Computed values

PtSi4 [Ccce]; MS-B86bl; theoretical band gap: 0.00 eV
LuNi2Si3 [I4/mmm], on the lattice of ScNi2Si3; MS2; theoretical band gap: 0.00 eV
PO2 [Im-3]; rev-vdW-DF2; theoretical band gap: 3.31 eV
TiMn2Te6 [C2/m], +4.5% shear strain between [010] and [001]; LDA; theoretical band gap: 0.00 eV
PtN2 [Pa-3], -1.6% biaxial strain in the (001) plane; LDA; theoretical band gap: 1.76 eV
BaAg2GeS3Se [P21], -3% biaxial strain in the (100) plane, other dimensions held; r²SCAN; theoretical band gap: 0.84 eV
Mg6SnSiO2 [P4/mmm]; LAK; theoretical band gap: 0.00 eV
C3BrN [P21/m], at 2 GPa; DD-r2SCANH; theoretical band gap: 5.49 eV
Hf2Ti2Cr3N7 [R3m], at 3 GPa; PBEsol; theoretical band gap: 0.00 eV
Hg3ZnS3Te [Pm]; r²SCAN (remark: doubtful: the gap is so narrow that the bands may be crossed or inverted); theoretical band gap: 0.03 eV
OF2 [Pnma]; mTASK; theoretical band gap: 4.46 eV
C48H26N20 [P-1]; MS-PBEl (remark: doubtful: the gap is so narrow that the bands may be crossed or inverted); theoretical band gap: 0.06 eV
Y3Co2Zn [P4/mmm]; r²SCAN; theoretical band gap: 0.00 eV
C2H6Br5SeTa [Cmc21], on the lattice of C2H6Cl5SeTa; MS1; theoretical band gap: 2.13 eV
LiNbO2 [P63/mmc]; B3PW91; theoretical band gap: 2.87 eV
Cu3Ge [Pm-3m], +0.75% shear strain between [001] and [110]; r²SCAN; theoretical band gap: 0.00 eV
Cs2Sc2As2O [I4/mmm]; SCAN+rVV10; theoretical band gap: 0.18 eV
CdHg3Pb2Si2P8 [C2]; optB86b-vdW; theoretical band gap: 0.00 eV
orthorhombic CaZrO3 [Pnma], +2.4% biaxial strain in the (010) plane, other dimensions held; HSE06; theoretical band gap: 5.50 eV
Zn2Sn2AsP2Sb [P1]; TASK; theoretical band gap: 0.98 eV
PtSeO4 [Cmcm], at 2.5 GPa; DD-RSH-CAM (remark: doubtful: the step to a band edge, which was taken from another method's bands, may not hold here); theoretical band gap: 1.91 eV
Nb4Al3 [I4/mmm], -3% biaxial strain in the (001) plane; r²SCAN; theoretical band gap: 0.00 eV
AuAlGeSe4 [I-4]; r²SCAN; theoretical band gap: 1.27 eV
SrCuSF [P4/nmm], -1.2% uniaxial strain along [001]; M08-SO; theoretical band gap: 5.40 eV [lab value: unstrained SrCuSF (P4/nmm): band gap 3.1 eV]